First-principles data

compound, space group, system, theory, cell volume per atom [A^3/atom], measured
Cs2AgCuO2, P21/c, -, r2SCAN meta-GGA, 27, -
Rh₂CdSe₄, #227, -, r²SCAN+rVV10, 22, -
Mo₃VTlS₈, #187, -, r²SCAN+rVV10, 22, -
Sr₂RbCsF₆, #155, -, r2SCAN meta-GGA, 21, -
NaB₃O₅, #4, -, DFT (PBE), 11, NaB3O5 (P21/c): volume 11.12 Å³/atom (diffraction)
Rb2NaTaS4, C2, -, r²SCAN+rVV10, 31, -
AlNaI₄, #112, -, DFT (PBE), 53, AlNaI4 (Pnma): volume 41.29 Å³/atom (diffraction)
PtNiLa₂O₆, #148, -, r2SCAN meta-GGA, 12, -
FeW₅B₄, #83, -, DFT (PBE), 11, -
Au6BeSi, R-3, no spin, r2SCAN meta-GGA, 17, -
BiTaO4, Cmc21, -, HSE06 hybrid DFT, 14, BiTaO4 (Pnna): volume 13.72 Å³/atom (diffraction)
Sb₂Te₃Se, #2, -, r²SCAN+rVV10, 32, -
BaSbAs, #63, -, r²SCAN+rVV10, 32, -
CrMnO₂, #15, -, r2SCAN meta-GGA, 11, -
Rh₂MnSe₄, #12, -, r²SCAN+rVV10, 19, -
Ca2Ru(CN)4, P-1, -, r2SCAN meta-GGA, 16, -
Mo₂CaBaO₈, #15, -, HSE06 hybrid DFT, 19, -
TlSr, #221, -, r2SCAN meta-GGA, 34, volume 32.92 Å³/atom (diffraction)
BaFe2S3, Cmcm, -, r²SCAN+rVV10, 22, volume 21.70 Å³/atom (diffraction)
RbCuO, R-3c, -, DFT (PBE), 24, RbCuO (I4/m): volume 22.12 Å³/atom (diffraction)
B₃C₂N₃, #44, -, r²SCANh, 9, -
ZnGeAs₂, #115, -, rev-vdW-DF2, 23, ZnGeAs2 (I-42d): volume 22.40 Å³/atom (diffraction)
ZnMgSeS, #156, -, r2SCAN meta-GGA, 23, -
BeNi₆MnTe, #38, -, r²SCAN+rVV10, 13, -
ZrZnAl2, P4/mmm, -, r2SCAN meta-GGA, 17, -
Be₂Rh₂Th, #139, -, DFT (PBE), 15, -
Os₆MoSi, #187, -, r2SCAN meta-GGA, 14, -
TiBa₃O₅, #140, -, r2SCAN meta-GGA, 18, -
TcMnCa₂O₆, #12, -, r2SCAN meta-GGA, 11, -
Be₃Li₄Ge₂O₉, #185, -, r²SCANh, 8, -
EuSiO₃, #221, -, r2SCAN meta-GGA, 10, -
Bi₂MgCs₄, #166, -, r2SCAN meta-GGA, 60, -